Simulation summary

Compound; Space group; Case; Theory; Remark; Total (electronic + ionic) dielectric constant; expt.
As2InNaO7; C2; -; PBEsol; -; 10.8; -
Al3BN4; P-43m; at 6 GPa; PBEsol; -; 9.6; -
AlBO4Zn; I-4; +1.6% biaxial strain in the (001) plane; r²SCAN; -; 7.0; -
Au2BaHfSSe3; P1; on the lattice of BaAg2HfSe3S; PBEsol; doubtful; 14.8; -
triclinic magnesium pyrovanadate; -; -3% biaxial strain in the (010) plane, other dimensions held; PBEsol; -; 11.2; unstrained Mg2V2O7 (P-1): static permittivity 10.5 (polycrystal, microwave dielectric measurement)
CaInO6I; P312; -; r²SCAN+D3(BJ)-ATM; -; 9.1; -
Al2In2S2SeTe; Pm; -; PBEsol; -; 18.1; -
La2MgO6Si; R-3; -; r²SCAN; -; 24.6; -
Br3CaIK2; Cm; -; r²SCAN; -; 7.0; -
CaCsSb; P4/nmm; -; PBEsol; -; 11.2; -
AsBaFMg; P4/nmm; -; r²SCAN; -; 13.5; -
AlB3GaN5; R3m; -; PBEsol; -; 9.7; -
CaO8Zn7; P3m1; +2.25% biaxial strain in the (10-10) plane, other dimensions held; PBEsol; doubtful; 10.9; -
La2Br4ICl; Amm2; -; r²SCAN+D4; -; 9.0; -
Sc3Y2GaN6; P3m1; on the lattice of Sc3In2GaN6; PBEsol; -; 12.7; -
Ca2IN; P63/mmc; at 0.5 GPa; r²SCAN; -; 13.4; -
AsLi2Mg2P; P-4m2; 1 + 1 superlattice; PBEsol; -; 12.0; -
AsBe2K2P; P-6m2; -; N12; doubtful; 9.8; -
H2KPdRb; Cmcm; -; PBEsol; doubtful; 10.2; -
cotunnite HfO2; Pnma; -2.4% biaxial strain in the (001) plane; r²SCAN; -; 22.3; unstrained HfO2 (phase not stated): static permittivity 21 (approximate value)
AgPF6 (silver hexafluorophosphate); Fm-3m; -; PBEsol; -; 4.2; -
LiSeTeY; R3m; -; LDA; -; 19.3; -
Ba3SiSe4O; R3m; -; r²SCAN; -; 13.0; -
SSe4Zn5; I-4; -; PBEsol; -; 10.1; -